Computed values

[GW (G0W0@PBE)] rock-salt RbBr [Fm3̄m], at a pressure of 3 GPa: calculated band gap = 7.1 eV; vs observed: RbBr (NaCl structure, Fm-3m) at ambient pressure: band gap = 7.51 eV
[DFT-LDA] CdCl2-type CdBr₂: calculated band gap = 2.6 eV; vs observed: band gap = 4.5 eV
[HSE06@PBE] NaN3 [R-3m], -1.6% biaxial strain in the (0001) plane: calculated band gap = 5.2 eV
[GGA-PBEsol] C15 HfZn₂, biaxial ε_∥ = +1.6%, (001) plane: calculated band gap = 0.0 eV; vs observed: unstrained HfZn2 (cubic Laves, MgCu2 type, Fd-3m): band gap = 0 eV (a metal, no gap)
[r2SCAN meta-GGA] cubic perovskite KZnF₃: calculated band gap = 4.6 eV
[GW (G0W0@PBE)] antifluorite Li₂O, at a pressure of 2 GPa: calculated band gap = 7.5 eV; vs observed: Li2O (Fm-3m) at ambient pressure: optical gap = 6.6 eV (optical absorption)
[GGA-PBEsol] Ta2TiC3 [Immm]: calculated band gap = 0.0 eV
[HSE06@PBE] zinc-blende ZnS [F-43m]: calculated band gap = 3.4 eV; vs observed: band gap = 3.7 eV (zincblende, 300 K)
[GGA-PBEsol] CaZn₂As₂ [P3̄m1], at the lattice parameters of CaZn₂Sb₂: calculated band gap = 0.0 eV
[GGA-PBE] RhGa3 [Pm-3m], on the lattice of RhAl3: calculated band gap = 0.0 eV
[r2SCAN meta-GGA] L12 ScGa₃, biaxial ε_∥ = -0.75%, (111) plane: calculated band gap = 0.0 eV; vs observed: unstrained ScGa3 (Pm-3m): band gap = 0 eV (a metal, no gap)
[PBE0] B1 CaTe: calculated band gap = 2.9 eV; vs observed: optical gap = 4.1 eV
[HSE06@PBE] BN [F4̄3m]: calculated band gap = 5.9 eV; vs observed: band gap = 6.4 eV (zincblende, 300 K, indirect)
[HSE06 hybrid DFT] InGaN₂ [R3m]: calculated band gap = 1.3 eV; vs observed: In0.5Ga0.5N (alloy, wurtzite, P63mc): band gap = 1.75 eV (film, 295 K, optical absorption)
[r2SCAN meta-GGA] WMoC [I4₁md]: calculated band gap = 0.0 eV
[GW (G0W0@PBEsol)] zinc-blende CdS [F-43m]: calculated band gap = 1.9 eV; vs observed: band gap = 2.4 eV (sphalerite)